Computed values

## CaAgBi in No. 129
PBEsol results
V/N: 25.9 Å³ per atom

## CrS in P63/mmc
HSE06 results
remark: not the ground state
V/N: 16.7 Å³ per atom
experiment: volume 14.81 Å³/atom (diffraction)

## Sc3BiS2 in No. 71
PBEsol results
V/N: 20.1 Å³ per atom

## HgGe2SnTe4 in Cmmm
r2SCAN results
V/N: 28.4 Å³ per atom

## Fe6ZnGe in No. 123
r2SCAN results
V/N: 12.0 Å³ per atom

## carbon dioxide in No. 62, Pnma starting geometry
SCAN+rVV10 results
V/N: 13.0 Å³ per atom
experiment: CO2 (Pa-3): volume 14.82 Å³/atom (150 K, diffraction)

## GeBiTe3 in No. 162
MACE-MPA-0+D3(BJ) (machine-learned potential) results
V/N: 32.4 Å³ per atom

## Mg2Zn5O7 in Imm2
rigid-ion Morse (force field) results
V/N: 11.8 Å³ per atom

## Mg3Pd4Cd2 in No. 164
r2SCAN results
V/N: 16.7 Å³ per atom

## HfAgZn2 in Fm-3m
r2SCAN results
V/N: 16.3 Å³ per atom

## Ga3AlSe3S in No. 156, at 3 GPa
rev-vdW-DF2 results
V/N: 22.3 Å³ per atom

## NiZrGeAs in No. 129
PBEsol results
V/N: 15.7 Å³ per atom

## CsKH2Br4 in No. 97
PET-MAD-S 1.6 (machine-learned potential) results
V/N: 31.8 Å³ per atom

## cubic boron nitride
PBEsol results
V/N: 5.9 Å³ per atom
experiment: volume 5.91 Å³/atom (diffraction)

## RuCu3Al6 in P3m1
mBEEF results
V/N: 14.7 Å³ per atom

## BaAs2H8 in No. 12
HSE06+D3 results
remark: doubtful: it relaxed to a cell whose proportions differ from the given one's by over 8%
V/N: 16.5 Å³ per atom

## hafnium(IV) silicate in No. 216
r2SCAN results
V/N: 23.0 Å³ per atom
experiment: HfSiO4 (I41/amd): volume 10.73 Å³/atom (diffraction)

## hexagonal zinc monoselenide, -1.5% uniaxial deformation along [11-20]
Stillinger-Weber (force field) results
V/N: 22.6 Å³ per atom
experiment: unstrained ZnSe (P63mc): volume 22.39 Å³/atom (diffraction)

## La2TaNbO8 in No. 30, at 12 GPa
PBEsol results
V/N: 13.2 Å³ per atom

## W4Ir2PtAg in No. 25
r2SCAN results
V/N: 15.3 Å³ per atom

## TaVP2O10 in P4mm, at 4 GPa
N12 results
V/N: 11.1 Å³ per atom

## KNa3I4 in Cmmm
PBEsol results
V/N: 35.3 Å³ per atom

## Hf2GaN in No. 166, -0.5% uniaxial deformation along [11-20]
r2SCAN results
V/N: 15.2 Å³ per atom

## Hf3RhFe2Al3 in No. 189
r²SCAN+rVV10 results
V/N: 15.6 Å³ per atom